Calculated properties

compound & space group & system & functional & result & expt. \\
\hline
monoclinic Cr$_3$Te$_4$ & - & - & r2SCAN+rVV10 & pressure shift rate of the highest-frequency vibrational mode 5.0 cm-1/GPa; Grüneisen parameter γ$_i$ of the highest-wavenumber mode 1.21; lowest mode Grüneisen constant from 50 cm-1 upwards 0.1; K$_0$ 56 GPa & bulk modulus = 43 GPa (powder, synchrotron XRD in diamond anvil cell to 30 GPa) \\
olivine-type Mg$_2$SnS$_4$ & - & electrons & HSE06 + spin-orbit coupling & peak thermoelectric power factor per relaxation time at 300 K 13 ×10¹⁰ W/(m K² s); peak thermoelectric power factor per relaxation time at 600 K 24 ×10¹⁰ W/(m K² s); peak thermoelectric power factor per relaxation time at 900 K 30 ×10¹⁰ W/(m K² s) & - \\
orthorhombic YMnO3 & Pnma & - & r2SCAN+U & average volume per atom 11 Å³ per atom & YMnO3 (P63cm): volume = 12.52 Å³/atom (200 K, diffraction) \\
ordered Hf$_{0.5}$Ti$_{0.5}$N & I4$_1$/amd, no. 141 & - & r2SCAN & pressure shift rate of the highest-frequency vibrational mode 3.7 cm-1/GPa; Grüneisen parameter γ$_i$ of the highest-wavenumber mode 1.83; lowest mode Grüneisen constant from 50 cm-1 upwards 1.1; K$_0$ 278 GPa & - \\
Y$_2$Si$_3$O$_3$N$_4$ & P-42$_1$m, no. 113 & - & r2SCAN & most intense Raman peak 735 cm⁻¹; area % of the strongest Raman peak 26; absolute Raman scattering efficiency of the strongest line 54 ×10⁻⁹ per cm per sr; total Raman scattering efficiency 210 ×10⁻⁹ per cm per sr; ⟨ε$_∞$⟩ 4.18 & - \\
delta-BiB$_3$O$_6$ & - & - & r2SCAN & refractive index for light polarized along the a axis 2.013; refractive index for light polarized along the b axis 2.031; n (E ∥ c) 2.069 & BiB3O6 (C2): refractive index = 1.7585 (single crystal, least principal value) \\
CoMn3O8 & R-3m & at 300 K & r2SCAN+U+rVV10 & κ$_L$ along a 150 W/(m K); lattice thermal conductivity along the b axis 150 W/(m K); κ$_L$ along c 5.3 W/(m K) & - \\
AgZn$_3$(CO$_3$)$_4$ & C2, no. 5 & - & r2SCAN & RMS atomic displacement (C, a axis, 298 K) 0.080 angstrom; rms displacement u$_{rms}$ of C along [010] at T = 298 K 0.078 angstrom; u$_{rms}$,∥c(C, 298 K) 0.077 angstrom; RMS atomic displacement (O, a axis, 298 K) 0.101 angstrom; rms displacement u$_{rms}$ of O along [010] at T = 298 K 0.092 angstrom; u$_{rms}$,∥c(O, 298 K) 0.094 angstrom & - \\
GaSi$_3$C$_3$N & Pm, no. 6 & holes & HSE06 + spin-orbit coupling & maximum S²σ/τ at 300 K for abs(S) ≥ 100 μV/K 5.6 ×10¹⁰ W/(m K² s) & - \\
Ti5S8 & C2/m & - & r2SCAN & percentage lattice strain Δa/a at 1% volume dilatation 0.37; percent change in lattice parameter b per 1% change in volume 0.32; relative change in cell parameter c (%) for a relative volume change of 1% 0.32 & - \\
molybdenum nitride (MoN$_2$) & P6$_3$/mmc, no. 194 & electrons & HSE06 + spin-orbit coupling & peak thermoelectric power factor per relaxation time at 300 K 31 ×10¹⁰ W/(m K² s); peak thermoelectric power factor per relaxation time at 600 K 67 ×10¹⁰ W/(m K² s); peak thermoelectric power factor per relaxation time at 900 K 110 ×10¹⁰ W/(m K² s) & - \\
sodium erbium sulfide (NaErS$_2$) & R-3m, no. 166 & - & r2SCAN & Fröhlich coupling constant α for electrons 1.87; E$_b$ (electron polaron) 73 meV; polaron effective mass m*$_p$ (electron) 0.80 m_e; hole Fröhlich coupling constant 2.24; hole polaron binding energy 87 meV; hole effective mass including the polaron correction 1.5 m_e & - \\
potassium copper oxide (KCuO$_2$) & Cmcm, no. 63 & calculated at 300 K & r2SCAN & a-axis lattice thermal conductivity of a single 100 nm grain 1.4 W/(m K); grain-interior phonon thermal conductivity parallel to b at 100 nm grain size 2.2 W/(m K); phonon thermal conductivity in the c direction inside one 100 nm grain 12 W/(m K) & - \\
Ba$_2$Ca$_2$BiAsO & I4mm, no. 107 & holes & HSE06 + spin-orbit coupling & thermopower at 600 K for a doping level of 1e+18 cm⁻³ 359 μV/K; thermopower at 600 K for a doping level of 1e+19 cm⁻³ 269 μV/K; thermopower at 600 K for a doping level of 1e+20 cm⁻³ 99 μV/K & - \\
Y$_2$O$_2$(CN$_2$) & P-3m1, no. 164 & calculated at 600 K & r2SCAN & third-order force as a percentage of the second-order force for classical thermal displacements 22; percent 4-phonon contribution to τ⁻¹ of heat-carrying phonons 24; percent of lattice heat conduction due to interband phonon tunneling 10 & - \\
gillespite II (BaFeSi$_4$O$_{10}$) & - & - & r2SCAN+U and HSE06 & band center of the strongest IR absorption 1028 cm⁻¹; I$_{IR}$ of the strongest band 1992 km/mol; sum of infrared (IR) band intensities 12018 km/mol; largest ω$_{LO}$ among the polar modes 1262 cm⁻¹ & - \\